First-principles data

Formula & Symmetry & System & experiment & Theory & Remark & Volume [Å³ per atom] \\
\hline
IrRu3O8 & C2/m, #12 & -1.5% (001) biaxial strain & - & MACE-MPA-0 (machine-learned potential) & - & 10.9 \\
Sn2SbNbO6 & Pmm2, #25 & - & - & MACE-MPA-0 (machine-learned potential) & - & 16.9 \\
TaSiC2 & P3m1, #156 & +1% (0001) biaxial strain & - & GGA-PBE & - & 12.6 \\
tungsten disulfide & P6_3/mmc, #194 & +1% (0001) biaxial strain & unstrained WS2 (P63/mmc): volume 17.68 Å³/atom (diffraction) & GFN1-xTB (tight binding) & - & 17.4 \\
KLaSn2O6 & P4/mmm & - & - & PET-OMat-S+D3(BJ) (machine-learned potential) & - & 13.6 \\
Al2CuAg & Pmm2, #25 & under uniaxial strain of +3% in the [001] direction & - & PBE+D4 & - & 14.9 \\
Ba2TiZrO6 & P4/mmm & -2% uniaxial strain along [100] & - & GGA-PBEsol & - & 13.4 \\
MoWSSe3 & P3m1, #156 & - & - & PBE+D3(BJ) & - & 19.2 \\
CuPb4P3 & P-6m2 & at 1 GPa & - & PET-OMat-S (machine-learned potential) & - & 26.0 \\
InBPSb & R3m & at 3 GPa & - & r²SCAN & - & 21.1 \\
ordered W0.75Mo0.25S2 & P-6m2, #187 & - & - & rVV10 & - & 18.6 \\
BST50 & P4mm, #99 & under uniaxial strain of -0.8% in the [110] direction & - & PET-MAD-S 1.6+D3(BJ) (machine-learned potential) & - & 12.2 \\
PbTiSr2O6 & P4/mmm, #123 & - & - & GGA-PBE & - & 14.2 \\
Sr4CuCoN4 & C2/m & -0.5% biaxial strain in the (001) plane & - & r²SCAN & - & 18.1 \\
InAuS2 & P3m1, #156 & - & - & PBE+D3(BJ) & - & 24.6 \\
Fe2IrCu5 & I4/mmm & at 8 GPa & - & MACE-MPA-0 (machine-learned potential) & - & 12.1 \\
Ti3ZrSr4O12 & Pmmm, #47 & +0.5% (010) biaxial strain & - & PET-MAD-S 1.6 (machine-learned potential) & - & 12.6 \\
wurtzite GaSb & P63mc & - & - & PET-OMat-S (machine-learned potential) & - & 30.0 \\
SrTiO3 & R3m & - & SrTiO3 (Pm-3m): volume 11.91 Å³/atom (diffraction) & MACE-MPA-0 (machine-learned potential) & - & 12.4 \\
C54-titanium disilicide & - & at a pressure of 12 GPa & TiSi2 (Fddd) at ambient pressure: volume 14.14 Å³/atom (diffraction) & r²SCAN & - & 13.0 \\
In5Cl9 & R-3c, #167 & +1.2% (0001) biaxial strain & unstrained In5Cl9 (R-3c): volume 28.01 Å³/atom (diffraction) & PET-OMAD-S (machine-learned potential) & - & 27.5 \\
Ge2Ga2Te5 & P-3m1, #164 & - & - & rev-vdW-DF2 & - & 27.2 \\
Ni2FeMn & Pmmm, #47 & - & - & PET-OMat-S (machine-learned potential) & not the ground state; doubtful: it relaxed to a cell whose proportions differ from the given one's by over 8% & 11.7 \\
MoNb3S7Se & P3m1, #156 & +1.5% (0001) biaxial strain & - & PBE+D3(BJ) & - & 19.1 \\
AlCu & P-6m2 & - & AlCu (C2/m): volume 14.03 Å³/atom (diffraction) & PET-OMat-S (machine-learned potential) & - & 13.5 \\
HfSSe & P3m1 & -3% uniaxial strain along [0001] & - & rev-vdW-DF2 & - & 22.6 \\
aluminum nitride & - & under uniaxial strain of +0.5% in the [0001] direction & unstrained AlN (P63mc): volume 10.43 Å³/atom (diffraction) & GGA-PBEsol & - & 10.5 \\
ordered Si0.5Ge0.25Sn0.25 & P3m1, #156 & under uniaxial strain of +0.5% in the [0001] direction & - & r²SCAN & - & 24.3 \\
W3NbS8 & Imm2, #44 & -3% (010) biaxial strain & - & GFN1-xTB (tight binding) & - & 16.0 \\
Na2MnC2O6 & P21/c & - & - & PBE+U & - & 13.0 \\
NiPd2PtSi4 & Pm, #6 & -1.5% (001) biaxial strain & - & GGA-PBE & - & 14.3 \\
ordered GaP0.75Sb0.25 & Amm2, #38 & - & - & GFN1-xTB (tight binding) & - & 23.9 \\